Calculated properties

Compound	Symmetry	System	measured	Method	Volume [A^3/atom]
AgZn2GaS4	Pmn21	-	-	PBEsol	20.2
Nb6PdPt	#123	-0.5% biaxial strain in the (110) plane	-	PBE	17.2
NaLiGe2Ta2O10	C2	at 8 GPa	-	PBEsol	11.4
CHg3Sc	#221	-	-	LDA	19.3
NaO2Pb	#123	-	-	PBE	14.7
I6PtRb2	#225	+1.5% biaxial strain in the (001) plane	unstrained I6PtRb2 (Fm-3m): volume 39.20 Å³/atom (diffraction)	PBEsol	38.9
Br3Cl3Cs2PbSn	#6	at 1.5 GPa	-	PBE+D3(BJ)	34.4
Cd4SSeTe2	#160	+1.5% biaxial strain in the (0001) plane	-	PBE	32.5
AlGaS3	#12	-	-	r2SCAN	18.9
Ag2AlMg	#225	-	-	r2SCAN	16.8
NiAg	Cmmm	-	-	PBEsol	13.7
Fe3Co3Pt2	Pmmm	-	-	PET-OMat-S (machine-learned potential)	12.6
Pt	Fm-3m	-	volume 15.08 Å³/atom (diffraction)	MEAM (force field)	15.0
HfTiN2	P-6m2	-	-	PET-OMAD-S (machine-learned potential)	10.3
CdIn2O6Sn	#187	-	-	r2SCAN	13.8
O6PbSrTi2	#225	-	-	r2SCAN	12.1
La2Ni5Ga5	Amm2	-	-	PBE	16.9
Ca2O6SiTi	#225	-	volume 10.17 Å³/atom (diffraction)	PET-OMat-S (machine-learned potential)	10.5
CrO6RbV	#74	-	-	r²SCAN+rVV10	12.8
O6Si2Sn	#5	-1.2% biaxial strain in the (010) plane	-	PBE	14.6
C3HfSi3Ta5	#8	-	-	PET-MAD-S 1.6 (machine-learned potential)	14.1
In4N3As	Pmm2	at 20 GPa	-	PET-OMat-S (machine-learned potential)	16.1
InS	#160	-	InS (Pnnm): volume 23.29 Å³/atom (diffraction)	LDA	24.9
CCr2NNb2	#99	+1.5% uniaxial strain along [100]	-	PET-OMAD-S (machine-learned potential)	11.2
tetradymite-type Sb2SeTe2	-	-0.8% biaxial strain in the (0001) plane	unstrained Sb2SeTe2 (R-3m): volume 30.32 Å³/atom (302 K, diffraction)	PBE+D3(BJ)	29.4
La2O3	#164	-1.2% biaxial strain in the (10-10) plane	unstrained La2O3 (Ia-3): volume 18.62 Å³/atom (diffraction)	r²SCAN+D4	16.1
ordered Ge1.5Si1.5N4	#146	-	-	PET-OMat-S (machine-learned potential)	10.7
Al3As2P	#119	-1.5% uniaxial strain along [100]	-	GFN1-xTB (tight binding)	21.4
SnPS3	P21/c	+1.5% biaxial strain in the (001) plane	unstrained SnPS3 (P21/c): volume 22.66 Å³/atom (diffraction)	PET-OMat-S (machine-learned potential)	24.6
CdAlS2Cl	P2/m	at 1.5 GPa	-	r²SCAN+D3(BJ)	21.7
CoGeSiY2	#12	-	-	PBE	19.3
ordered Hf0.2Zr0.8O2	#87	-	-	PBE	11.2